{"formula": "BaCu2P2Se6", "sg": "P-1", "xc": "r2SCAN+rVV10", "mean atomic volume [Å³/atom]": 25.8}
{"formula": "YTi4Ru5", "sg": "P4/mmm", "xc": "r²SCAN", "mean atomic volume [Å³/atom]": 15.4}
{"formula": "Sc4Cu2AuZn", "sg": "R-3m", "xc": "r²SCAN", "mean atomic volume [Å³/atom]": 18.0}
{"formula": "Tl2TcBrCl6", "sg": "P1", "xc": "r2SCAN+rVV10", "mean atomic volume [Å³/atom]": 30.1}
{"formula": "LaNiZn", "sg": "Pnma", "xc": "r²SCAN", "mean atomic volume [Å³/atom]": 19.4}
{"formula": "Tl4SmY3S8", "sg": "R-3m", "xc": "r2SCAN+rVV10", "mean atomic volume [Å³/atom]": 26.0}
{"formula": "Co2CuGa3", "sg": "P4/mmm", "xc": "r²SCAN", "mean atomic volume [Å³/atom]": 12.2}
{"formula": "C16H20MnN8O6", "sg": "P-1", "xc": "r2SCAN+rVV10", "mean atomic volume [Å³/atom]": 9.1}
{"formula": "Y2Rh3Al", "sg": "R-3m", "xc": "r²SCAN", "mean atomic volume [Å³/atom]": 17.8}
{"formula": "Y3CBr5", "sg": "P-1", "xc": "r2SCAN+rVV10", "mean atomic volume [Å³/atom]": 27.5}
{"formula": "C15H14N2O", "sg": "P-1", "xc": "r2SCAN+rVV10", "mean atomic volume [Å³/atom]": 8.9}
{"formula": "Ni4Pd5", "sg": "Immm", "xc": "r²SCAN", "mean atomic volume [Å³/atom]": 13.3}
{"formula": "Y2Cu5Al5", "sg": "Pmmm", "xc": "r²SCAN", "mean atomic volume [Å³/atom]": 16.0}
{"formula": "Mg2CoGa3", "sg": "Cmcm", "xc": "r²SCAN", "mean atomic volume [Å³/atom]": 15.6}
{"formula": "CuGaCrO4", "sg": "P4122", "xc": "r2SCAN+U", "mean atomic volume [Å³/atom]": 10.2}
{"formula": "Ru3AlGe2", "sg": "Cmmm", "xc": "r²SCAN", "mean atomic volume [Å³/atom]": 13.4}
{"formula": "KGdCu2F8", "sg": "I422", "xc": "r²SCAN", "mean atomic volume [Å³/atom]": 13.9}
{"formula": "NaTl2WF6", "sg": "C2/m", "xc": "r2SCAN+U", "mean atomic volume [Å³/atom]": 16.1}
{"formula": "Dy5Au2Bi", "sg": "I4/mcm", "xc": "r²SCAN", "mean atomic volume [Å³/atom]": 26.7}
{"formula": "Cu3TeS", "sg": "P21/m", "xc": "r2SCAN+rVV10", "mean atomic volume [Å³/atom]": 18.1}
{"formula": "RbDy(CO3)2", "sg": "C2/c", "xc": "r²SCAN", "mean atomic volume [Å³/atom]": 13.5}
{"formula": "TlGeIBr2", "sg": "Cm", "xc": "r2SCAN+rVV10", "mean atomic volume [Å³/atom]": 36.0}
{"formula": "Mg3Ag4Al2", "sg": "C2/m", "xc": "r²SCAN", "mean atomic volume [Å³/atom]": 17.9}
{"formula": "NaHg2", "sg": "P6/mmm", "xc": "r²SCAN", "mean atomic volume [Å³/atom]": 24.3, "lab value": "volume = 23.58 Å³/atom (diffraction)"}